TaSiC2 (R3m), (11-20) surface, 6.4 Å film by GGA-PBEsol => electron affinity χ 4.2 eV
I2MoP2W (Pmc21) by r2SCAN meta-GGA => DOS within ~0.4 eV of EF 0.545 states/eV per atom
HfTiS4 (Cmmm), (010) surface, 16.8 Å film by r2SCAN meta-GGA => calculated minimum direct energy gap 0.370 eV
MnP, (100) film, about 8 Å thick, with As for the outermost P by GGA-PBEsol => mean nearest-neighbour distance 2.296 Å, thickness d from the bottommost to the topmost atom 7.614 Å, nearest-neighbor distance between a substituted site and the rest of the film 2.421 Å
Co2Ta5NbS12 (P321) by RPBE (remark: doubtful: it includes the strain energy of another functional's geometry) => enthalpy of formation -0.9 eV atom⁻¹
ordered TaAs0.5P0.5 (Pc) by PET-OMat-S (machine-learned potential) => G_Hill 105.5 GPa, E_VRH 267.1 GPa, ΔE_mix vs. I41md TaAs and I41md TaP 20.18 meV per atom, Poisson's ratio (Hill) 0.266, longitudinal wave velocity of the polycrystalline aggregate 5.343 km s⁻¹, S-wave velocity of the polycrystalline material 3.015 km s⁻¹
zinc-blende OZn, neutral Zn vacancy, 32 atoms/cell by GGA-PBE (remark: doubtful: the moment doesn't fit the electron count, so bands are partly filled on this k-mesh) => total spin moment per cell 1.52 Bohr magnetons, maximum atom-resolved spin moment 0.217 Bohr magnetons
CsCl-type AlPd by SevenNet-0 (machine-learned potential) => cell volume per atom 15 Å³/atom
CO4Si (C2221), (1 1 0) surface plane, 9.0 Å thick layer by HSE06 hybrid DFT => ionization potential (IP) 10.4 eV
Hf2ZrNb2S10, Sb substituting for S (site 6 of 10) in a sheet, 5% Sb by GGA-PBEsol => DOS within ~0.4 eV of EF 0.304 states/eV per atom
BiSbSeTe2 (P21/m), freestanding sheet, 2 monolayers by PBEsol+D3(BJ) => electron affinity χ 4.6 eV
NbS4Sb (P-6m2), Ti dopant on a Nb site, substitution level 1/4 by MACE-MPA-0 (machine-learned potential) (remark: doubtful: it includes the strain energy of another functional's geometry) => ΔE_sub -0.3 eV
MgAl2O4 (Imma), Si substituting for Al (6-fold site), 1 in 8 by GGA-PBE => a-axis length 5.775 Å, unit-cell edge length b 5.760 Å, lattice parameter c 8.131 Å, average distance from the dopant site to its 6 nearest neighbors 1.862 Å, volumetric strain based on volume per atom 0.962 %
TiNiSi2 (Pmn21), (100) surface, 5.7 Å film by r2SCAN+rVV10 => DOS within ~0.2 eV of EF 0.714 states/eV per atom
CdI2-type PtSe2, freestanding sheet, 1-layer-thick film by GGA-PBE => ionization potential (IP) 5.6 eV
Pt2S2SbSe5Sn2 (P3m1), middle dopant–dopant configuration by optB86b-vdW => DOS within ~0.4 eV of EF 0.332 states/eV per atom
FeNi2Pd2Pt (C2), (1 0 0) surface plane, 6.5 Å thick layer by MACE-MPA-0 (machine-learned potential) => surface formation energy 1.5 J m⁻²
ScTaO4 (C2/m) by MACE-MPA-0 (machine-learned potential) => incompressibility 159 GPa
MoSSe (P63mc), sheet, 3 layers by optB88-vdW (remark: doubtful) => ionization potential (IP) 4.1 eV
NaLiH4N2 (Fdd2) by PBE+D3(BJ) (remark: doubtful: it includes the strain energy of another functional's geometry) => ΔE_mix vs. Fddd NaH2N and Fddd LiH2N 13.47 meV per atom
delta′-NTi2, H dopant on a N site, substitution level 1/10 by DFT-LDA => DOS within ~0.4 eV of EF 0.604 states/eV per atom
MoSe3TeW (P1), Sb dopant on a Se site (site 3 of 6), substitution level 1/12 by optB88-vdW (remark: doubtful: it includes the strain energy of another functional's geometry) => ΔE_sub 1.9 eV
AsGaPTl (R3m), (11-20) surface plane, 6.2 Å thick layer by GGA-PBEsol => ionization potential (IP) 5.0 eV
ordered AlP0.5As0.5 (R3m), neutral As-on-Al antisite defect (next to 1 As and 3 P), 28 atoms/cell by HSE06@PBE => calculated energy separation between the highest filled and lowest empty states 0.922 eV
MnNiTe2 (R-3m), (11-20) surface plane, 5.7 Å thick layer by GGA-PBEsol => mean nearest-neighbour distance 2.571 Å, slab thickness d between the centres of the outermost atoms 3.653 Å, minimum nearest-neighbour distance 2.470 Å
MoO3SW (Amm2) by r2SCAN meta-GGA => DOS within ~0.4 eV of EF 0.419 states/eV per atom
Al2Co (I4/mmm), (0 0 1) surface plane, 8.3 Å thick layer by PET-OMat-S (machine-learned potential) => surface formation energy 1.3 J m⁻²
ZrGa2-type Al2Ti by GGA-PBEsol => cell volume per atom 16 Å³/atom [expt.: volume 16.09 Å³/atom (diffraction)]
InGaNAs (P3m1), (11-20) surface, 7.4 Å film by PET-OMat-S (machine-learned potential) => surface formation energy -0.1 J m⁻²
Sr2HfZrS2O4 (I4/m) by GGA-PBE (remark: doubtful: it includes the strain energy of another functional's geometry) => enthalpy of formation -2.7 eV atom⁻¹
O6PbSrTiZr (Pmm2) by GGA-PBE => cell volume per atom 14 Å³/atom
SrCa2Ga3Ge3H3 (R3) by GGA-PBEsol => CBM effective mass 0.26 m_e